Within r2SCAN+SOC, the (1 0 0) face of Hf2PdGe2 (hafnium palladium germanide) in P4/mbm, No. 127 (13.1 Å thick layer) is found to have an E_vac − E_F of 3.58 eV.

Within GGA-PBEsol, Au substituting for Co in TiVMoCo in P4mm (1 in 8) is found to have an average DOS within approximately ±0.4 eV of the Fermi level of 0.988 states/eV per atom.

Within LDA, a neutral As-on-Al antisite (next to 3 As and 1 P) in Al3B2P3As2 in R3m, No. 160 (70-atom supercell, referenced to the pure elements) (remark: doubtful: it includes the strain energy of another functional's geometry) is found to have an energy of formation of 2.15 eV.

CuZnGaS3 in Cm was studied in GGA-PBEsol (remark: doubtful), where its mean electronic dielectric constant ε_∞ equals 8.034 and its directionally averaged long-wavelength refractive index equals 2.834.

A neutral Ba-on-Ti antisite in Ba2ZrTiO6 in Fm-3m (40-atom cell) was studied in r2SCAN+SOC, where its computed widest gap in the density of states around E_F equals 2.700 eV and its computed highest occupied to lowest unoccupied eigenvalue gap equals 2.700 eV. Measurements on undoped Ba2ZrTiO6 (alloy, Pm-3m) find a band gap of 3.3 eV (diffuse reflectance).

Within r2SCAN+rVV10, the Sc-Zr-Co compound Sc3ZrCo8 in R3m, No. 160 (remark: doubtful: the cells may be in different spin or electronic states, so their differences needn't come from the stated change) is found to have an average DOS within approximately ±0.4 eV of the Fermi level of 1.231 states/eV per atom.

LuScNb2Si2 (lutetium scandium niobium silicide) in P4mm, No. 99 was studied in rSCAN, where its average DOS within approximately ±0.4 eV of the Fermi level equals 0.717 states/eV per atom.

Within AM05, the Hf-Zr-Ni compound Hf2ZrNi in P4/mmm, No. 123 is found to have an average DOS within approximately ±0.4 eV of the Fermi level of 0.968 states/eV per atom.

Within r2SCAN+rVV10, a 2D slab of VPtS4 (vanadium platinum sulfide) in C2/m, No. 12 (2-layer) is found to have an E_vac − E_F of 6.20 eV.

A substitutional Zn impurity at the Ni site in Co-Pt-Ni compound CoPt9Ni2 in P4/mmm, No. 123 (substituted fraction x = 1/8) was studied in GGA-PBEsol, where its average DOS within approximately ±0.4 eV of the Fermi level equals 1.355 states/eV per atom, its spin polarisation near the Fermi level equals -28.34 %, its net spin magnetic moment per cell equals 17.21 μB and its maximum site-projected spin moment equals 2.001 μB.

the Fe-Ir-Pd compound FeIr2Pd in R3m, No. 160 was studied in SOGGA, where its computed energy gap equals 0.00 eV.

Within r²SCAN, a neutral Mn vacancy in CsMnBr3 (cesium manganese bromide) in P63/mmc, No. 194 (cell size N_atoms = 30) (remark: not the ground state) is found to have a net spin magnetic moment per cell of 23 μB and a maximum site-projected spin moment of 4.576 μB.

K2CuBr3 (potassium copper bromide) in Pnma, No. 62 was studied in r2SCAN+D3(BJ), where its computed widest gap in the density of states around E_F equals 2.391 eV and its computed highest occupied to lowest unoccupied eigenvalue gap equals 2.391 eV.

Au2Ag3 in Fdd2 was studied in GGA-PBEsol, where its average DOS within approximately ±0.2 eV of the Fermi level equals 0.289 states/eV per atom.

the Nb-Co-Ir-Pb compound Nb2CoIrPb2 in P-4m2, No. 115 was studied in SevenNet-0 (machine-learned potential), where its mean atomic volume equals 20.0 Å³ per atom.

Within r²SCAN, Si substituting for Cr in CrIr3 in Pm-3m (1 in 8) (remark: doubtful) is found to have a net spin magnetic moment per cell of 9.113 μB.